Simulation summary

hexagonal ordered Ti0.5Zr1.5NbN3 (P-6m2) by PBEsol -> intrinsic resistivity at 300 K 40.5 μΩ·cm
orthorhombic RhYLaGe (Amm2) by MS-B86bl -> E_form -0.84 eV per atom
Cu2In (C2/c), +2.4% biaxial strain in the (010) plane by r2SCAN+SOC -> N(E) within ~0.2 eV of EF 0.271 states/eV per atom, energy relative to the unstrained structure 7.701 meV/atom, average in-plane normal stress (+ tensile, − compressive) 3.227 GPa
In3GaSe3S (Cm), +0.5% uniaxial strain along [001] by r2SCAN+D3(BJ) -> d_max from Se to its first coordination shell 2.658 angstrom, mean ε_trans -0.125 %
rhombohedral ordered Cd0.75Zn0.25S0.75Te0.25 (R3m) by r2SCAN -> cell volume per atom 26.0 A^3/atom
tetragonal AlIn2Y (P4/mmm) by PBEsol -> C44 39.06 GPa, orientationally averaged unscreened plasma frequency 6.238 eV, ωp (basal plane) 6.389 eV, ħω_p,c 5.926 eV, ρ × λ (directional average) 11.31 10⁻¹⁶ Ω m², ab-plane ρ × λ 10.71 10⁻¹⁶ Ω m²
monoclinic ordered Mg0.25Zn0.5Cd0.25S0.75Se0.25 (Cm) by PET-OMAD-S (machine-learned potential) -> E_form -0.87 eV per atom
tetragonal GaLi2BS4 (I-4) by PBEsol0 -> theoretical minimum direct band gap 4.588 eV
orthorhombic ZnPdSc (Cmcm) by LDA -> cell volume per atom 16.2 A^3/atom
orthorhombic ZnNiCoTi (F222) by PET-OMat-S (machine-learned potential) -> cell volume per atom 12.4 A^3/atom
orthorhombic ZrSi2C3 (Imm2), +3% strain along [010], no Poisson relaxation by AM05 -> energy relative to the unstrained structure 10.69 meV/atom, σ (uniaxial, tension positive) 9.571 GPa
monoclinic Ba4O3F2 (C2/m) by r2SCAN+D4 (remark: doubtful) -> electron band mass 0.58 m₀
tetragonal AgCdTa (P4/nmm) by r2SCAN -> theoretical Eg 0.00 eV
tetragonal NiPtCo2Cu2 (P4/mmm) by PBEsol+DMFT -> theoretical Eg 0.00 eV
galena (PbS), ε_biax = +2% in the (111) plane, all other strains zero by PBEsol (remark: without LO-TO splitting) -> highest phonon wavenumber at q = 0 (without LO–TO splitting) 47 cm^-1 [experimental value: unstrained PbS (Fm-3m): highest zone-centre phonon = 65 cm⁻¹ (at 300 K)]
tetragonal AlFeMnMo (P4mm) by HSEsol -> θD from elastic constants 648.7 K
orthorhombic InSc2YN4 (Cmmm) by HSE06 -> cell volume per atom 12.5 A^3/atom
Pb2CdS2Se (Cm), +2% biaxial strain in the (001) plane by PBEsol -> cell volume per atom 26.1 A^3/atom
tetragonal AlHg2AgTe4 (I-42m) by PET-OMat-S (machine-learned potential) -> lowest optical phonon frequency at Γ (imaginary shown as negative) 23.70 cm^-1
rhombohedral Pb2AlLiO6 (R3) by r2SCAN -> unit-cell edge length a 5.289 angstrom, cell length c 14.17 angstrom, ρ 7.900 g/cm³, mean nearest-neighbour (NN) spacing 1.971 angstrom, avg. distance from Pb to its 6 NNs 2.194 angstrom
monoclinic AsSBr (P2_1/m) by PBEsol+D3(BJ) -> cell volume per atom 23.1 A^3/atom
rhombohedral ordered Cd0.75Hg0.25S0.5Se0.5 (R3m), +2.25% [0001]/[11-20] shear strain by PET-OMat-S (machine-learned potential) (remark: without LO-TO splitting) -> highest phonon wavenumber at q = 0 (without LO–TO splitting) 262 cm^-1
Al3B2P3As2 (R3m), +1.5% biaxial strain in the (0001) plane by LDA -> cell volume per atom 17.8 A^3/atom
monoclinic ordered Ba1.5Sr0.5Ag2Se3 (Cm) by r2SCAN+SOC (remark: doubtful: it includes the strain energy of another functional's geometry) -> E_form -1.40 eV per atom